compound  space group  method  cell volume per atom [Å3/atom]  experiment
Ba2PbO3  P2_1/c  HSE06  21.1  -
CaAg2Ge2  I4/mmm  PBEsol  19.9  volume = 20.49 Å³/atom (diffraction)
SrCaCu(PO4)2  Cm  r2SCAN+U  13.6  -
Ag2HgSnTe2S2  C2  r2SCAN+rVV10  28.2  -